Simulation summary

crystal	space group	system	functional	result	measured
Zn2SbBF4	P212121	-	G0W0 from r²SCAN, before the exciton	calculated G₀W₀ quasiparticle gap (excitonic effects neglected) 4.15 eV	-
La3CuGe2	Pnma	(001) slab	r2SCAN meta-GGA	surface energy σ 0.9 J/m^2	-
Sr2Ru2Ge	Immm	-	r2SCAN meta-GGA	width of the energy window where the principal components of Re ε differ in sign 0.26 eV; C* 7; L* value 77; CIELAB a* 2; b* 7; lowest plasma energy ħω_p over all polarisations 1.07 eV	-
VCrH3	P4/nmm	-	r2SCAN meta-GGA	mass per unit volume 4.66 g/cm^3; energy relative to competing phases 32 meV/atom; cohesive energy of the solid 3.18 eV per atom; electronic density of states at the Fermi level N(EF) 0.10 per eV per atom	-
AgP2	P21/c	-	r2SCAN meta-GGA	conduction-band effective mass 0.52 mₑ	-
Hf3Zr3NiTe2	P-62m	-	phonons alone in PBEsol, at 300 K	electron λ_mfp(300 K) 6.7 nm	-
MnSi	Pm-3m	no spin	r2SCAN meta-GGA	formation energy from the elements -0.1 eV per atom	MnSi (P213): formation enthalpy = -0.305 eV/atom (298 K)
Ca3Ga4Se4S5	P-3m1	-	r²SCAN+rVV10	mass per unit volume 3.78 g/cm^3; cohesive energy of the solid 4.18 eV per atom	-
K2OsNCl5	Pnma	-	r²SCAN+rVV10	V/N 24 Å^3/atom	volume = 24.82 Å³/atom (diffraction)
AgSc3S4	Pm-3m	-	DFT (PBEsol)	V/N 18 Å^3/atom	-
Hf3GeO8	P1	-	r2SCAN meta-GGA	optical permittivity ε_opt 4.45; lowest zone-center optical phonon frequency 80 cm-1; ω_max(Γ) with LO–TO splitting 801 cm-1; mean polar phonon frequency 241 cm-1	-
Li2BeGe	P63/mmc	-	r2SCAN meta-GGA	mass per unit volume 2.79 g/cm^3; cohesive energy of the solid 3.01 eV per atom; electronic density of states at the Fermi level N(EF) 0.084 per eV per atom	-
Lu2IrPt	P4/mmm	-	r2SCAN meta-GGA	formation energy from the elements -1.2 eV per atom	-
Na2BiCuCl6	R3	-	r²SCAN+rVV10	static dielectric constant κ 7	-
Bi2MgTiO6	R3	-	HSE06 hybrid DFT	V/N 13 Å^3/atom	-
Lu2PtSi	Fm-3m	-	r2SCAN meta-GGA	mass per unit volume 11.83 g/cm^3; energy relative to competing phases 206 meV/atom; cohesive energy of the solid 5.66 eV per atom; electronic density of states at the Fermi level N(EF) 0.33 per eV per atom	-